With r2SCAN+rVV10, we obtain for the (11-20) surface of RaPbTeO6 (P312) (5.5 Å film) an electron affinity of 5.1 eV.
Calculations on Ni substituting for Mo (site 1 of 2) in beta′-MoO3 (P21/c) (1 in 8) with DFT (PBEsol) yield a cell spin magnetic moment of 2 Bohr magnetons and a maximum site-projected spin moment of 0.706 Bohr magnetons.
With HISS, we obtain for SrCa$_4$S$_5$(010) surface (C2/m, No. 12) (8.1 Å film) (remark: doubtful: it includes the strain energy of another functional's geometry) a surface energy per unit area of 1.0 J m-2.
Calculations on the (10-10) surface of SrSiV2O8 (P-3) (13.8 Å film) with HSE06 hybrid DFT yield an ionization potential (IP) of 9.4 eV.
With DFT (PBEsol), we obtain for Mg$_6$In$_2$Ga (P$\bar{6}$2m, No. 189) (remark: doubtful) an electronic DOS in a window of about ±0.4 eV centered on the Fermi energy of 0.326 states/eV per atom.
With DFT (PBEsol), we obtain for ZrNbMn$_2$ (Fm$\bar{3}$m, No. 225) an electronic DOS in a window of about ±0.4 eV centered on the Fermi energy of 0.863 states/eV per atom, a degree of spin polarisation around E$_F$ of -17.12 % and a maximum site-projected spin moment of 0.304 Bohr magnetons.
Calculations on V4C2Si (Cmcm) with r2SCAN+D3(BJ) yield an electronic DOS in a window of about ±0.4 eV centered on the Fermi energy of 0.548 states/eV per atom.
With r2SCAN meta-GGA, we obtain for antimony at the selenium position ($\mathrm{Sb_{Se}}$) in KNa$_4$CuO$_2$Se (P4/mmm, No. 123) (1 in 4) a theoretical largest spacing between adjacent energy levels near the Fermi level of 1.229 eV and a theoretical energy gap between occupied and unoccupied states of 0.000 eV.
With optPBE-vdW, we obtain for ScZn$_2$Ge (P4/mmm, No. 123) an electronic DOS in a window of about ±0.4 eV centered on the Fermi energy of 0.317 states/eV per atom.
Calculations on Bi3Sb3S2Te7 (P1) with mTASK (remark: doubtful) yield a hole effective mass (harmonic mean over directions) of 0.231 m_e.
Calculations on silicon at the carbon position ($\mathrm{Si_{C}}$) in La$_6$In$_2$CO (Fm$\bar{3}$m, No. 225) (1 in 4) with mBEEF (remark: doubtful: it includes the strain energy of another functional's geometry) yield an energy of substitution of 1.2 eV.
Calculations on aluminum at the zinc position ($\mathrm{Al_{Zn}}$) in KLiZnO$_2$ (C2/m, No. 12) (1 in 6) with r2SCAN meta-GGA yield a lattice constant a of 10.79 Å, a lattice constant b of 3.349 Å, a unit-cell edge length c of 8.260 Å, a ⟨d$_{NN}$⟩ (dopant site, 4-fold coordination) of 1.793 Å and a ΔV$_{atom}$/V$_{atom}$ of 2.748 %.
Calculations on germanium at the phosphorus position ($\mathrm{Ge_{P}}$) in In$_4$N$_2$PAs (P3m1, No. 156) (1 in 4) with HSE06 hybrid DFT yield an energy of substitution of 1.6 eV.
Calculations on scandium at the barium position ($\mathrm{Sc_{Ba}}$) in K2NiF4-type Ba$_2$ZrO$_4$ (1 in 10) with r2SCAN meta-GGA yield an energy of substitution of 1.8 eV.
Calculations on HfTi$_2$MoN$_4$(11$\bar{2}$0) surface (P$\bar{3}$m1, No. 164) (7.3 Å film) with HISS yield a theoretical energy gap of 0.0 eV.
Calculations on brookite TiO2 (Pbca) with DFT (PBEsol) yield a mean atomic volume of 11 Å³/atom. Experiment gives it a volume of 10.72 Å³/atom (diffraction).
With DFT (PBEsol), we obtain for tin at the germanium position ($\mathrm{Sn_{Ge}}$) (site 1 of 2) in UCo$_2$Ge$_2$ (Cmmm, No. 65) (1 in 12) a lattice constant a of 5.688 Å, a lattice constant b of 5.669 Å, a unit-cell edge length c of 9.565 Å, a ⟨d$_{NN}$⟩ (dopant site, 5-fold coordination) of 2.491 Å and a ΔV$_{atom}$/V$_{atom}$ of 1.868 %.
Calculations on MnTe$_4$ (P4/mcc, No. 124) with rev-vdW-DF2 (remark: not the ground state) yield a net spin moment of 0.6 μB/atom.
With HSE06 hybrid DFT, we obtain for cadmium at the indium position ($\mathrm{Cd_{In}}$) in Pt$_8$In$_2$P (Cmmm, No. 65) (1 in 6) an electronic DOS in a window of about ±0.4 eV centered on the Fermi energy of 0.412 states/eV per atom.
With PBEsol+D3(BJ), we obtain for Ga6Se5S (Cm) a hole effective mass (harmonic mean over directions) of 0.272 m_e.
With r2SCAN+SOC, we obtain for the (100) surface of Ag2ZnIn (I4/mmm) (4.1 Å film) (remark: doubtful: it includes the strain energy of another functional's geometry) a surface energy per unit area of 0.8 J m-2.
With DFT-LDA, we obtain for a sheet of CaOBr (C2/m) (1 layer) a m$_e$* of 0.93 m_e.
With WC, we obtain for RhPd$_5$ (Cmmm, No. 65) an electronic DOS in a window of about ±0.2 eV centered on the Fermi energy of 2.082 states/eV per atom.
With r2SCAN+rVV10, we obtain for MgSnGe$_2$O$_6$(001) surface (C2/c, No. 15) (10.7 Å film) a theoretical energy gap of 3.1 eV.